| formula | symmetry | system | experiment | functional | remark | calculated band gap [eV] |
|---|---|---|---|---|---|---|
| Ga3AlN2P2 | P3m1, No. 156 | - | - | HSE | - | 0.00 |
| MgCdZnTe3 | P3m1, No. 156 | +1% (0001) biaxial strain | - | HSE06@PBE | - | 1.65 |
| Bi2O2Te (bismuth oxytelluride) | I4/mmm, No. 139 | - | - | LDA | - | 0.00 |
| cubic rubidium hexaiodoplatinate | - | -3% (001) biaxial strain | unstrained Rb2PtI6 (Fm-3m): optical gap = 1.33 eV (powder) | WC | doubtful: the gap is so narrow that the bands may be crossed or inverted | 0.07 |
| Ga2Al4PAs5 | Cm, No. 8 | - | - | GW (G0W0 from PBE) | - | 1.81 |
| ordered Cd0.5Zn0.5Se | P3m1, No. 156 | in the MgZnSe2 lattice | unstrained Cd0.5Zn0.5Se (alloy, F-43m): band gap = 2.1 eV (experimental value quoted from Adachi's 2009 compilation) | LDA | - | 0.83 |
| RbNaSeO4 | P-3m1, No. 164 | - | - | mBJ | - | 6.45 |
| ordered Sn0.25Si0.75O2 | Immm, No. 71 | -3% (001) biaxial strain, out-of-plane dimension fixed | - | HSE06@PBE | - | 6.17 |
| Sr2TiSnO6 | P4/mmm, No. 123 | - | - | PBE+U | - | 2.09 |
| ordered CdSe0.4Te0.6 | I-4m2, No. 119 | [110]–[001] shear strain: +2.4% | unstrained CdSe0.4Te0.6 (alloy): band gap = 1.32 eV (minimum of gap versus composition) | HSE | - | 1.39 |
| AlB2As3 | P3m1 | - | - | GGA-PBE | - | 0.00 |
| SnGeSi2O8 | I-4m2, No. 119 | - | - | mBJ | - | 3.26 |
| YSc3O6 | R3, No. 146 | +2.4% axial strain in the [0001] direction | - | GGA-PBEsol | - | 4.23 |
| Cu3AsS4 | Pmn21 | -0.8% biaxial strain in the (001) plane | unstrained Cu3AsS4 (Pmn21): band gap = 1.24 eV | PBEsol0 | - | 1.76 |
| In2AsSb | P3m1 | -3% uniaxial strain along [0001] | InAs0.50Sb0.50 (alloy, zinc blende, F-43m): band gap = 0.11 eV (film, 5 K, magneto-infrared transmission) | HSE03 | - | 0.00 |
| La4Y2O9 | C2/m | +1.6% biaxial strain in the (001) plane | - | GGA-PBE | - | 3.93 |
| ZnSc2GeO6 | P-6m2, No. 187 | - | - | r²SCAN | - | 0.54 |
| TiTaAlC | P-3m1, No. 164 | - | - | AM05 | - | 0.00 |
| LuScSi2O7 | C2, No. 5 | +1.2% (100) biaxial strain | - | r²SCAN | - | 5.18 |
| BaCaTi2O6 | Imm2, No. 44 | +2% (100) biaxial strain | - | B3LYP | - | 4.12 |
| Cd2TiGeO6 | R3 | on the lattice of Mg2TiGeO6 | - | GGA-PBEsol | - | 2.79 |
| chalcopyrite silver gallium telluride | - | - | band gap = 1.32 eV | r²SCAN | - | 0.76 |
| NbW | P4/nmm | - | - | GGA-PBEsol | - | 0.00 |
| In2AlP2Sb | Imm2, No. 44 | -3% (001) biaxial strain, out-of-plane dimension fixed | - | LDA | - | 0.39 |